{"compound": "Nb₈Fe", "space_group": "Fmmm", "system": "external pressure of 4 GPa", "method": "r2SCAN", "average DOS within approximately ±0.2 eV of the Fermi level [states/eV per atom]": 0.948}
{"compound": "SrPbZnSb₂", "space_group": "Cmc2₁", "system": "constrained to the SrSnZnSb₂ lattice", "method": "TPSS", "average DOS within approximately ±0.2 eV of the Fermi level [states/eV per atom]": 0.072}
{"compound": "Zn₃SnHg₂S₆", "space_group": "P1", "system": "uniaxially strained by -2.4% along [100]", "method": "HSE06", "theoretical energy gap [eV]": 1.2}
{"compound": "B1 YN", "system": "+1.6% biaxial strain in (110), no Poisson relaxation", "method": "SOGGA", "remark": "without LO-TO splitting", "highest-frequency Γ mode without LO–TO splitting [cm^-1]": 186}
{"compound": "Ga₂AlPAs₂", "space_group": "P3m1", "method": "r2SCAN", "atomic volume [Å^3/atom]": 22}
{"compound": "PdNi₃", "space_group": "I4/mmm", "method": "PBEsol", "elastic modulus C13 [GPa]": 176.6, "elastic modulus C33 [GPa]": 301.1, "elastic modulus C44 [GPa]": 127.3, "largest local spin magnetic moment μ_spin [μB]": 0.745, "Poisson's ratio (Hill)": 0.311, "longitudinal wave velocity of the polycrystalline aggregate [km/s]": 5.823}
{"compound": "Ag₂CrSe₂F", "space_group": "Pmmn", "system": "ferromagnetic configuration", "method": "r2SCAN", "average DOS within approximately ±0.4 eV of the Fermi level [states/eV per atom]": 0.087, "spin polarization near the Fermi level [%]": 77.65, "largest local spin magnetic moment μ_spin [μB]": 3.171}
{"compound": "Be2AsN3", "space_group": "Cmc21", "system": "on the lattice of Be2PN3", "method": "GLLB-SC", "theoretical minimum direct band gap [eV]": 6.526}
{"compound": "PbBPO₅", "space_group": "P3₁21", "lab value": "a = 6.851, c = 6.821 Å (diffraction)", "method": "HSE06", "a-axis length [angstrom]": 6.942, "unit cell dimension c [angstrom]": 6.885, "crystallographic density D_x [g/cm^3]": 5.704, "average nearest-neighbor distance [angstrom]": 1.616, "shortest O–neighbor distance in the first coordination shell [angstrom]": 1.440, "longest O–neighbour distance in the first coordination sphere [angstrom]": 1.577}
{"compound": "Li₄Co₇O₁₆", "space_group": "P2₁", "method": "HSE06", "largest local spin magnetic moment μ_spin [μB]": 2.980}
{"compound": "Hf₂TeSH₂Br₂", "space_group": "Pm", "method": "r2SCAN+D3(BJ)", "remark": "doubtful", "average electron effective mass [mₑ]": 0.68}
{"compound": "CuZrP₂", "space_group": "P4/nmm", "method": "LDA", "atomic volume [Å^3/atom]": 14}
{"compound": "MgCdZn₂O₄", "space_group": "R3m", "system": "uniaxially strained by +2% along [0001]", "method": "r2SCAN", "atomic volume [Å^3/atom]": 13}
{"compound": "HfFe₂Ge", "space_group": "Fm-3m", "method": "HSE06", "atomic volume [Å^3/atom]": 13}
{"compound": "C₁₉H₁₄F₆N₂", "space_group": "P-1", "system": "external pressure of 1 GPa", "lab value": "C19H14F6N2 (P-1): a = 8.858, b = 9.351, c = 11.404 Å (single crystal, 90 K, single-crystal X-ray diffraction, on the paper's own axes)", "method": "HSE06+D3", "a-axis length [angstrom]": 8.941, "unit-cell parameter b [angstrom]": 8.733, "unit cell dimension c [angstrom]": 11.18, "crystallographic density D_x [g/cm^3]": 1.649, "average nearest-neighbor distance [angstrom]": 1.187, "shortest C–neighbor distance in the first coordination shell [angstrom]": 1.075}
{"compound": "HfTi₃C₄", "space_group": "Pmmm", "method": "r2SCAN", "atomic volume [Å^3/atom]": 11}